Simulation summary

tetragonal strontium titanate (space group P4mm), scandium substitutional on titanium (Sc_Ti), 25% Sc-doped by DFT-PBE (remark: doubtful) -> cell spin magnetic moment 0.004 μB, largest atomic spin magnetic moment 0.001 μB
ZnPtF6 (space group R-3), Sb substituting for Zn, 1 in 4 by DFT-PBEsol -> length of lattice vector a 5.080 Å, length of lattice vector c 14.09 Å, average bond length at the dopant site (6 nearest neighbors) 2.159 Å, ΔV_atom/V_atom 5.789 %
TaNiAl2 (space group I-4m2), (100) surface, 7.6 Å film by DFT (LDA) -> vacuum work function 4.05 eV
rhombohedral In2PSb (space group R3m) by DFT-PBE -> formation energy from the elements -0.14 eV per atom
YB2C2 (space group P4/mbm), (101) surface, 8.8 Å film by DFT-PBEsol -> surface energy σ 2.13 J m-2
MoSi2-type Hf2Cu (space group I4/mmm), (001) surface, 11.0 Å film by DFT (r2SCAN) -> density of states within about 0.2 eV of the Fermi energy 1.646 states/eV per atom
palladium monosilicide, film with its surfaces parallel to the (100) planes, approx. thickness 11 Å, Al instead of the outermost Si by DFT (r2SCAN) -> vacuum work function 4.29 eV
tetragonal rutile vanadium dioxide, (001) slab, slab thickness = 7.1 Å by DFT-PBE -> surface energy σ 1.23 J m-2
ScInGaN3 (space group P21/m) by PET-OMAD-S (machine-learned potential) -> bulk modulus K 196 GPa
orthorhombic PtNiSi2 (space group Pmc21), (010) slab, slab thickness = 17.3 Å by MACE-MPA-0 (machine-learned potential) -> surface energy σ 1.78 J m-2
SC16 GaAs (space group Pa-3), (110) surface, 4.9 Å film by hybrid DFT (HSE06) (remark: doubtful: the cells may differ in a second way, such as a distortion that only some of them made, so their differences needn't come from the stated change) -> IP 5.26 eV; vs observed: GaAs (F-43m): ionisation energy = 5.47 eV ((110) face, 300 K, photoelectric threshold)
Bi4SSeTe4 (space group C2/m), sheet, 2 layers by PBE+D3(BJ) -> theoretical bandgap 0.53 eV
A15 V3Al, cadmium substitutional on aluminum (Cd_Al), site fraction 1/8 by TPSS (remark: doubtful) -> cell spin magnetic moment 0.032 μB
orthorhombic MgZnHF3 (space group Cmcm), (110) slab, slab thickness = 9.0 Å by DFT-PBE -> theoretical smallest valence-to-conduction band gap at the same k-point 5.590 eV
chalcopyrite zinc germanium phosphide (space group I-42d), (110) slab, slab thickness = 7.8 Å by HSE06@PBE -> theoretical smallest valence-to-conduction band gap at the same k-point 1.786 eV; vs observed: bulk ZnGeP2 (chalcopyrite, I-42d): smallest direct gap = 2.37 eV (300 K, A transition, pseudodirect material)
Si2N2O (space group Cmc21), (010) surface, 11.1 Å film by MACE-MPA-0 (machine-learned potential) -> surface energy σ 1.96 J m-2
trigonal WSSe (space group P-3m1) by r2SCAN+rVV10 -> theoretical bandgap 0.34 eV; vs observed: WSSe (P3m1): optical gap = 1.9 eV (film, 1 layer, 0 K, photoluminescence)
orthorhombic PbSnS2 (space group Amm2), neutral sulfur on the lead site (S_Pb), 24-site supercell, all Δμ = 0 relative to the elemental phases by DFT-PBEsol (remark: doubtful) -> E_form 2.55 eV
SnSi3 (space group C2/m), (100) surface, 9.9 Å film, hydrogen-capped by AM05 -> theoretical bandgap 0.96 eV
Cr2Br5Cl, isolated sheet by DFT-PBE (remark: doubtful) -> electron affinity 4.56 eV
monoclinic Mg2SnSiN4 (space group Pc) by DFT (LDA) -> effective mass of electrons 0.27 m0
Sn3CuO4 (space group P4mm), Al substituting for Cu, 1 in 4 by rVV10 -> length of lattice vector a 3.884 Å, length of lattice vector c 9.351 Å, average bond length at the dopant site (4 nearest neighbors) 1.841 Å, ΔV_atom/V_atom 2.353 %
Mn3Sn (space group P63/mmc), (0001) surface, 6.5 Å film by DFT-PBE -> surface energy σ 1.55 J m-2
tetragonal WGeSi (space group I4mm), antimony substitutional on germanium (Sb_Ge), 11.1% Sb-doped by DFT-PBEsol -> density of states within about 0.4 eV of the Fermi energy 0.208 states/eV per atom
tetragonal Cu2IBr (space group P-4m2) by DFT-PBEsol (remark: doubtful: differences from other cells or methods may come from unequal k-meshes, smearings or other settings) -> static ε_r 9.0
GeSe, Tl substituting for Ge in a sheet, 25% Tl by DFT-PBEsol -> vertical height h between the lowest and highest atoms 2.963 Å, average bond length at the dopant site (3 nearest neighbors) 2.864 Å, areal strain based on area per atom 2.217 %
AlCl3, Se substituting for Cl in a sheet, under +1% of biaxial strain in its plane, 4.17% Se by DFT-PBEsol -> electron affinity 6.17 eV
La6TiVO12 (space group P-62m) by DFT (r2SCAN) (remark: doubtful: two programs disagree under PBEsol) -> largest atomic spin magnetic moment 1.762 μB
orthorhombic TiNbGe4 (space group F222) by MACE-MPA-0 (machine-learned potential) -> bulk modulus K 156 GPa
BAs (space group P63/mmc), sheet, 2 layers by vdW-DF-cx -> theoretical smallest valence-to-conduction band gap at the same k-point 0.306 eV; vs observed: bulk BAs (zinc blende, F-43m): smallest direct gap = 4.12 eV (300 K, spectroscopic ellipsometry)
FeSi-type OsSi (space group P213), (001) surface, 4.7 Å film by PET-OMat-S (machine-learned potential) -> surface energy σ 2.40 J m-2
InGaAsSb (space group R3m), Te substituting for As (next to 1 Ga and 3 In), 25% Te by DFT-PBE -> density of states within about 0.4 eV of the Fermi energy 0.223 states/eV per atom